Computed values

| crystal | space group | theory | volume per atom [Å³/atom] | observed |
|---|---|---|---|---|
| LiScCoH5 | P4/nmm | PET-OMat-S (machine-learned potential) | 8.3 | - |
| zinc-blende BP | F-43m | GGA-PBE | 11.7 | volume = 11.77 Å³/atom (diffraction) |